Simulation summary

With HSE06+D3(BJ), we obtain for AlB2N2P (space group P3m1) a theoretical bandgap energy of 0.00 eV.
Calculations on B₄PAsSb₂ (space group #25) (at a pressure of 6 GPa) with B1WC yield a theoretical bandgap energy of 0.99 eV.
Calculations on CaV2PdO8 (space group P-3) with HSE yield a theoretical bandgap energy of 3.45 eV.
With GGA-PBEsol, we obtain for AlZn3P2 (space group C2/m) a theoretical bandgap energy of 0.00 eV.
With r²SCAN, we obtain for TaAu₅ (space group #38) a theoretical bandgap energy of 0.00 eV.
With GGA-PBEsol, we obtain for BaAl₂O₄ (space group #40) (+1% (001) biaxial strain) a theoretical bandgap energy of 3.92 eV. In the lab, BaAl2O4 (P63) shows an optical gap of 6.5 eV (roughly, at 10 K, by ultraviolet excitation spectroscopy, on a powder).
With B3LYP, we obtain for SrMg₂P₂O₈ (space group #148) a theoretical bandgap energy of 7.81 eV.
Calculations on CuAlSn₂O₆ (space group #146) with HSE (remark: doubtful) yield a theoretical bandgap energy of 1.05 eV.
With r2SCAN+D3(BJ), we obtain for Sc2SnSe5 (space group P-1) a theoretical bandgap energy of 0.00 eV.
Calculations on LuPd (space group #11) with HSE yield a theoretical bandgap energy of 0.00 eV.
Calculations on PdNiCuGa (space group I-4m2) with r²SCAN yield a theoretical bandgap energy of 0.00 eV.
Calculations on Ca₄BiTe₂Br (space group #139) (at a pressure of 1.5 GPa) with PBEsol0 yield a theoretical bandgap energy of 2.17 eV.
Calculations on cubic perovskite SrSiO₃ (at a pressure of 5 GPa) with DD-r2SCANH yield a theoretical bandgap energy of 6.62 eV.
Calculations on Ag₂LiAsTeSe₃ (space group #1) with HSE yield a theoretical bandgap energy of 1.24 eV.
With HSE, we obtain for CdSiPBi (space group I212121) (+2.4% uniaxial strain along [010], other dimensions held) a theoretical bandgap energy of 0.19 eV.
Calculations on Cs₂AuCl (space group #63) with HSE yield a theoretical bandgap energy of 0.94 eV.
With HSE, we obtain for CaRu₂P₂ (space group #69) a theoretical bandgap energy of 0.00 eV.
Calculations on KLa₂NbO₆ (space group #12) (+3% biaxial strain in (010), no Poisson relaxation) with GW (G0W0 from HSE06) yield a theoretical bandgap energy of 5.82 eV.
With PBEsol+SOC, we obtain for FrCsAgInCl₆ (space group #216) a theoretical bandgap energy of 0.78 eV.
With TPSS, we obtain for K₃P (space group #194) (+3.6% (0001) biaxial strain) a theoretical bandgap energy of 0.27 eV.
Calculations on InAlBP3 (space group Cm) (+2.4% uniaxial strain along [010], other dimensions held) with DD-PBE0 yield a theoretical bandgap energy of 1.09 eV.
Calculations on PbTiO₃ (space group #160) (using the PbHfO₃ cell parameters) with mBJ yield a theoretical bandgap energy of 3.03 eV.
With EV93, we obtain for FeZnAl (space group #42) a theoretical bandgap energy of 0.00 eV.
With HSE, we obtain for ZnPbP₂ (space group #115) a theoretical bandgap energy of 0.29 eV.